DFT results

## Ca3AsBi (space group Pm-3m, #221)
PBEsol results
lattice parameter a: 5.449 angstrom
density: 4.147 g cm⁻³
average nearest-neighbor distance ⟨d_NN⟩: 2.950 angstrom

## intermetallic Mo2Co2Ni (space group I4/mmm, #139), under biaxial strain of +0.75% in the (110) plane
PBEsol results
lattice parameter a: 2.595 angstrom
unit-cell edge length c: 18.39 angstrom
density: 9.883 g cm⁻³
average nearest-neighbor distance ⟨d_NN⟩: 2.491 angstrom
shortest Mo–neighbor distance in the first coordination shell: 2.582 angstrom
maximum first-shell Mo–neighbour separation r_max: 2.606 angstrom

## Dy3NiGaSe7 (dysprosium nickel gallium selenide) (space group P63, #173)
PBE results
lattice parameter a: 9.995 angstrom
unit-cell edge length c: 6.495 angstrom

## graphite (C) (space group P63/mmc)
rev-vdW-DF2 results
lattice parameter a: 2.465 angstrom
unit-cell edge length c: 6.574 angstrom
density: 2.306 g cm⁻³
average nearest-neighbor distance ⟨d_NN⟩: 1.423 angstrom
shortest interatomic distance involving C: 1.423 angstrom
lab value: a = 2.461, c = 6.708 Å (graphite, 300 K, pyrolytic graphite), density = 2300 kg/m³ (graphite, 293 K)

## HfTi3N4 (space group R-3m)
r²SCAN results
lattice parameter a: 3.058 angstrom
unit-cell edge length c: 29.81 angstrom
density: 7.803 g cm⁻³
average nearest-neighbor distance ⟨d_NN⟩: 2.150 angstrom
shortest Ti–neighbor distance in the first coordination shell: 2.134 angstrom
maximum first-shell Ti–neighbour separation r_max: 2.160 angstrom

## HfO2 (space group Pca21)
PBEsol results
lattice parameter a: 5.224 angstrom
unit cell dimension b: 5.019 angstrom
unit-cell edge length c: 5.042 angstrom
density: 10.57 g cm⁻³
average nearest-neighbor distance ⟨d_NN⟩: 2.062 angstrom
lab value: HfO2 (tetragonal, P42/nmc): density = 10.1 g/cm³

## CaCu5-type YCo5, under biaxial strain of -0.5% in the (0001) plane
PBEsol results
lattice parameter a: 4.803 angstrom
unit-cell edge length c: 3.910 angstrom
density: 8.156 g cm⁻³
average nearest-neighbor distance ⟨d_NN⟩: 2.459 angstrom
shortest Y–neighbor distance in the first coordination shell: 2.773 angstrom
maximum first-shell Y–neighbour separation r_max: 3.096 angstrom
lab value: unstrained YCo5 (P6/mmm): a = 4.941, c = 3.971 Å; unstrained YCo5 (hexagonal, P6/mmm): density = 7.69 g/cm³

## Hf3Zr2S10 (hafnium zirconium sulfide), two-dimensional crystal, uniaxial strain of +0.5% parallel to the shortest primitive vector
r²SCAN results
lattice parameter a: 3.678 angstrom
unit cell dimension b: 31.66 angstrom
average nearest-neighbor distance ⟨d_NN⟩: 2.547 angstrom
distance between the outermost atomic planes: 2.886 angstrom
shortest Hf–neighbor distance in the first coordination shell: 2.537 angstrom
maximum first-shell Hf–neighbour separation r_max: 2.549 angstrom

## TlAg3Se2 (thallium silver selenide) (space group C2/m, #12), under biaxial strain of -2.4% in the (001) plane
r²SCAN results
lattice parameter a: 16.10 angstrom
unit cell dimension b: 4.226 angstrom
unit-cell edge length c: 9.108 angstrom
density: 8.022 g cm⁻³
average nearest-neighbor distance ⟨d_NN⟩: 2.758 angstrom
shortest Se–neighbor distance in the first coordination shell: 2.597 angstrom

## Mn6AuGaC2 (manganese gold gallium carbide) (space group P4/mmm, #123)
PBE results
lattice parameter a: 3.915 angstrom
unit-cell edge length c: 7.763 angstrom
density: 8.655 g cm⁻³
average nearest-neighbor distance ⟨d_NN⟩: 2.103 angstrom
shortest C–neighbor distance in the first coordination shell: 1.936 angstrom
maximum first-shell C–neighbour separation r_max: 1.963 angstrom

## intermetallic IrRhCo2 (space group Cm, #8), uniaxial strain ε = +2% along [010]
PBEsol results
lattice parameter a: 8.564 angstrom
unit cell dimension b: 2.675 angstrom
unit-cell edge length c: 4.372 angstrom
density: 13.97 g cm⁻³
average nearest-neighbor distance ⟨d_NN⟩: 2.525 angstrom
shortest Rh–neighbor distance in the first coordination shell: 2.531 angstrom

## Sn3GeSi2N8 (space group Pm), -0.75% biaxial strain in the (001) plane
PBE results
lattice parameter a: 8.271 angstrom
unit cell dimension b: 3.183 angstrom
unit-cell edge length c: 8.400 angstrom
density: 5.101 g cm⁻³
average nearest-neighbor distance ⟨d_NN⟩: 1.851 angstrom
shortest Sn–neighbor distance in the first coordination shell: 1.985 angstrom

## CoNi3Ge2Si2 (space group Pm, #6), under biaxial strain of +4.5% in the (001) plane
PBEsol results
lattice parameter a: 5.530 angstrom
unit cell dimension b: 3.405 angstrom
unit-cell edge length c: 5.457 angstrom
density: 7.053 g cm⁻³
average nearest-neighbor distance ⟨d_NN⟩: 2.318 angstrom
shortest Co–neighbor distance in the first coordination shell: 2.251 angstrom

## paraelectric LiNbO3, under biaxial strain of -1% in the (11-20) plane
PBEsol results
lattice parameter a: 5.153 angstrom
unit-cell edge length c: 13.50 angstrom
density: 4.707 g cm⁻³
average nearest-neighbor distance ⟨d_NN⟩: 1.957 angstrom
shortest Nb–neighbor distance in the first coordination shell: 1.968 angstrom
maximum first-shell Nb–neighbour separation r_max: 1.979 angstrom
lab value: unstrained LiNbO3 (R-3c): a = 5.138, c = 13.499 Å (diffraction); unstrained LiNbO3 (trigonal, R3c): density = 4.64 g/cm³ (X-ray density)

## InGaAlAs3 (indium gallium aluminum arsenide) (space group Imm2, #44), under biaxial strain of +1.5% in the (100) plane
PBE results
lattice parameter a: 4.122 angstrom
unit cell dimension b: 4.225 angstrom
unit-cell edge length c: 17.95 angstrom
density: 4.636 g cm⁻³
average nearest-neighbor distance ⟨d_NN⟩: 2.537 angstrom
shortest In–neighbor distance in the first coordination shell: 2.659 angstrom

## BaSrRu2O6 (barium strontium ruthenium oxide) (space group P4/mmm, #123), under biaxial strain of -4.5% in the (001) plane
PBE results
lattice parameter a: 3.830 angstrom
unit-cell edge length c: 8.468 angstrom
density: 6.992 g cm⁻³
average nearest-neighbor distance ⟨d_NN⟩: 2.114 angstrom
shortest O–neighbor distance in the first coordination shell: 1.915 angstrom
maximum first-shell O–neighbour separation r_max: 2.145 angstrom

## fcc Ru
PBEsol results
lattice parameter a: 3.768 angstrom
density: 12.55 g cm⁻³
average nearest-neighbor distance ⟨d_NN⟩: 2.664 angstrom
lab value: Ru (phase not stated): density = 12.45 g/cm³ (one of several solid forms)

## BaCuMnF7 (space group C2/c)
PBE+U results
lattice parameter a: 9.365 angstrom
unit cell dimension b: 9.388 angstrom
unit-cell edge length c: 7.791 angstrom
β angle of the conventional unit cell: 122.7 °

## intermetallic LaRh3Ga2 (space group P6/mmm, #191), under biaxial strain of -1% in the (0001) plane
PBEsol results
lattice parameter a: 5.517 angstrom
unit-cell edge length c: 3.854 angstrom
density: 9.596 g cm⁻³
average nearest-neighbor distance ⟨d_NN⟩: 2.614 angstrom
shortest Ga–neighbor distance in the first coordination shell: 2.500 angstrom
maximum first-shell Ga–neighbour separation r_max: 2.500 angstrom

## TaNb3O8 (tantalum niobium oxide) (space group C2/m, #12), external pressure of 10 GPa
PBEsol results
lattice parameter a: 9.880 angstrom
unit cell dimension b: 5.682 angstrom
unit-cell edge length c: 4.777 angstrom
density: 7.278 g cm⁻³
average nearest-neighbor distance ⟨d_NN⟩: 1.982 angstrom
shortest O–neighbor distance in the first coordination shell: 1.975 angstrom

## CdZn9 (space group Amm2), at 2.5 GPa
r²SCAN results
lattice parameter a: 4.415 angstrom
unit cell dimension b: 2.751 angstrom
unit-cell edge length c: 23.98 angstrom
density: 7.992 g cm⁻³
average nearest-neighbor distance ⟨d_NN⟩: 2.685 angstrom

## BiSbPI (space group P3m1, #156)
PBE+D3(BJ) results
lattice parameter a: 3.975 angstrom
unit-cell edge length c: 25.31 angstrom
density: 7.028 g cm⁻³
average nearest-neighbor distance ⟨d_NN⟩: 2.927 angstrom

## LuGa2AlO6 (lutetium gallium aluminum oxide) (space group Cm, #8), under biaxial strain of +3% in the (001) plane
PBE results
lattice parameter a: 13.11 angstrom
unit cell dimension b: 3.253 angstrom
unit-cell edge length c: 5.886 angstrom
density: 5.954 g cm⁻³
average nearest-neighbor distance ⟨d_NN⟩: 1.883 angstrom
shortest O–neighbor distance in the first coordination shell: 1.759 angstrom

## AlB3N4 (space group Pmm2, #25), external pressure of 0.5 GPa
rev-vdW-DF2 results
lattice parameter a: 2.645 angstrom
unit cell dimension b: 6.297 angstrom
unit-cell edge length c: 4.716 angstrom
density: 2.441 g cm⁻³
average nearest-neighbor distance ⟨d_NN⟩: 1.502 angstrom
shortest N–neighbor distance in the first coordination shell: 1.368 angstrom

## SnBiSbTe4, sheet
PBE results
lattice parameter a: 4.412 angstrom
average nearest-neighbor distance ⟨d_NN⟩: 3.106 angstrom
distance between the outermost atomic planes: 11.23 angstrom

## WTi3Si4 (space group Pmm2), -1% biaxial strain in the (010) plane
PBEsol results
lattice parameter a: 2.942 angstrom
unit cell dimension b: 8.179 angstrom
unit-cell edge length c: 4.766 angstrom
density: 6.367 g cm⁻³
average nearest-neighbor distance ⟨d_NN⟩: 2.612 angstrom
shortest Si–neighbor distance in the first coordination shell: 2.598 angstrom

## ZrO2 (space group Pnma)
r²SCAN results
lattice parameter a: 6.515 angstrom
unit cell dimension b: 4.020 angstrom
unit-cell edge length c: 9.725 angstrom
density: 3.213 g cm⁻³
average nearest-neighbor distance ⟨d_NN⟩: 1.999 angstrom
shortest interatomic distance involving Zr: 1.955 angstrom
lab value: ZrO2 (phase not stated): density = 6.1 g/cm³ (ceramic, approximate value)

## La2ScLuO6 (space group Pm), -0.5% uniaxial strain along [001]
PBE results
lattice parameter a: 6.172 angstrom
unit cell dimension b: 3.876 angstrom
unit-cell edge length c: 6.184 angstrom
density: 6.692 g cm⁻³
average nearest-neighbor distance ⟨d_NN⟩: 2.195 angstrom
shortest Sc–neighbor distance in the first coordination shell: 2.005 angstrom

## Pb2ZrTiO6 (space group Pmm2), +2% biaxial strain in the (010) plane
PBE results
lattice parameter a: 4.102 angstrom
unit cell dimension b: 7.865 angstrom
unit-cell edge length c: 4.557 angstrom
density: 7.335 g cm⁻³
average nearest-neighbor distance ⟨d_NN⟩: 2.036 angstrom
shortest Pb–neighbor distance in the first coordination shell: 2.460 angstrom

## BaPbFeBiO6 (space group F-43m, #216), AFM stacking of FM (001) layers
PBEsol results
lattice parameter a: 8.203 angstrom
density: 8.488 g cm⁻³
average nearest-neighbor distance ⟨d_NN⟩: 2.123 angstrom

## Ag2ZnO2 (silver zinc oxide) (space group P21/c, #14), under biaxial strain of -1% in the (100) plane
PBE results
lattice parameter a: 8.474 angstrom
unit cell dimension b: 5.710 angstrom
unit-cell edge length c: 6.171 angstrom
density: 6.967 g cm⁻³
average nearest-neighbor distance ⟨d_NN⟩: 2.056 angstrom
shortest O–neighbor distance in the first coordination shell: 1.948 angstrom

## NbWSe5 (niobium tungsten selenide) (space group Pmn21, #31), external pressure of 2.5 GPa
PBE results
lattice parameter a: 4.690 angstrom
unit cell dimension b: 5.825 angstrom
unit-cell edge length c: 15.11 angstrom
density: 5.403 g cm⁻³
average nearest-neighbor distance ⟨d_NN⟩: 2.358 angstrom
average distance from the Nb site to its 5 nearest neighbors: 2.508 angstrom